At the AM05 level, ZrGeO$_{4}$ in Pmn2$_{1}$ (+3% equibiaxial strain in (100), other strain components zero) shows an electron effective mass of 0.34 m_e. At the PBEsol0 level, tetragonal PbTiO$_{3}$ shows a calculated energy gap of 3.90 eV. At the GGA-PBEsol level, Co in I4/mmm shows a magnetic moment of 1.71 μB/atom. Measurements on Co (phase not stated) find a saturation moment per atom of 1.72 μB (saturation, low temperature). At the GGA-PBE level, La2Fe2Cd in Pbam shows an a of 7.455 Å, a b-axis lattice constant of 15.31 Å and a c lattice constant of 4.148 Å. According to rev-vdW-DF2, ordered Ta$_{0.5}$Nb$_{0.5}$P in Imm2 (+1% equibiaxial strain in (001)) has a lowest optical phonon frequency at Γ (imaginary shown as negative) of 153.3 1/cm. At the GW (G0W0 from PBE) level, PbTiO2S in P4mm shows a calculated lowest direct bandgap of 2.702 eV. At the SevenNet-l3i5 (machine-learned potential) level, ordered Hf$_{1.5}$Zr$_{1.5}$O in C2 shows a lowest optical phonon frequency at Γ (imaginary shown as negative) of 64.23 1/cm. According to DFT-LDA, GaAlN2 in P3m1 (-0.75% uniaxial strain along [11-20]) has a mean atomic volume of 10.7 Å³ per atom. According to GGA-PBEsol, MnVPSb in P3m1 (under an applied pressure of 2 GPa) has an a of 3.208 Å, a c lattice constant of 6.660 Å, a crystallographic density D$_{x}$ of 7.234 g/cm3, a nearest-neighbor distance averaged over all atoms of 2.392 Å and a ⟨d$_{NN}$⟩ (P site, 6-fold coordination) of 2.324 Å. According to PBE+rVV10L, NiAs-type MoN in P6$_{3}$/mmc (+0.5% equibiaxial strain in (0001)) has a mean atomic volume of 10.1 Å³ per atom. When unstrained MoN (P63mc) is measured, the volume is 10.01 Å³/atom (diffraction). At the PET-OMat-S (machine-learned potential) level, Si$_{2}$GeO$_{6}$ in C2 (+2.4% equibiaxial strain in (001)) shows a mean atomic volume of 14.2 Å³ per atom. According to HSE06@PBE, CaH$_{2}$GeO$_{4}$ in I$\bar{4}$2d (under an applied pressure of 6 GPa) has a calculated lowest direct bandgap of 6.498 eV. At the GGA-PBEsol level, Hf$_{2}$Ta$_{3}$Nb$_{2}$C$_{7}$ in I4mm shows an E$_{form}$ of -0.77 eV per atom. According to DFT-LDA, SbAuS$_{3}$ in R3c (under an applied pressure of 0.5 GPa) has a mean atomic volume of 21.9 Å³ per atom. According to GGA-PBEsol, Cu$_{2}$MnN$_{2}$ in P$\bar{3}$m1 has a DOS within ~0.2 eV of E$_{F}$ of 0.280 states/eV per atom, a spin polarization ratio near the Fermi energy of 38.73 % and a largest atomic spin magnetic moment of 2.294 μB. At the PET-OMAD-S+D3(BJ) (machine-learned potential) level, YSc$_{2}$AlN$_{4}$ in P2 shows an incompressibility of 185 GPa. According to r²SCAN, half-Heusler NiFeSb (remark: not the ground state; without LO-TO splitting) has a maximum zone-center phonon frequency (no LO-TO splitting) of 236 1/cm. According to GGA-PBEsol, RuIrCuAg in P4mm has a DOS within ~0.2 eV of E$_{F}$ of 0.610 states/eV per atom, an average v$_{F}$ of 4.344 10⁵ m/s, an isotropically averaged Drude plasma energy of 5.022 eV, a ħω_p,ab of 5.462 eV, a c-axis Drude plasma frequency of 4.000 eV and a direction-averaged ρλ of 9.922 10⁻¹⁶ Ω m². According to HSE, Tl$_{2}$Al$_{2}$SSe$_{3}$ in P3m1 (-2.4% [1$\bar{1}$00] uniaxial strain) has a calculated lowest direct bandgap of 1.289 eV. At the GFN1-xTB (tight binding) level, PdNi$_{3}$Si$_{4}$ in Pm (+3% equibiaxial strain in (001)) (remark: doubtful: it relaxed to a cell whose proportions differ from the given one's by over 8%) shows a mean atomic volume of 14.7 Å³ per atom. According to GGA-PBE, rock-salt SnSe in Fm$\bar{3}$m has a crystallographic density D$_{x}$ of 5.925 g/cm3, a nearest-neighbor distance averaged over all atoms of 3.026 Å, an a of 6.052 Å and a ⟨d$_{NN}$⟩ (Sn site, 6-fold coordination) of 3.026 Å. In experiments on it, a = 5.99 Å (NaCl type, 298 K). In experiments on SnSe (orthorhombic distorted rock salt, Pnma), the density is 6.18 g/cm³ (300 K). According to GGA-PBE, a two-dimensional (2D) nanosheet of AuI (remark: doubtful) has an electron effective mass of 1.46 m_e. At the DFT-LDA level, InGaS3 in R32 (remark: without LO-TO splitting) shows a maximum zone-center phonon frequency (no LO-TO splitting) of 360 1/cm. At the GGA-PBE level, ordered Hf$_{0.75}$Ti$_{0.25}$W$_{2}$ in R3m (+1.6% [0001] uniaxial strain) shows a DOS within ~0.4 eV of E$_{F}$ of 0.478 states/eV per atom, an E$_{strain}$ of 3.746 meV/atom and a stress along the uniaxial loading direction (positive for tension) of 4.299 GPa.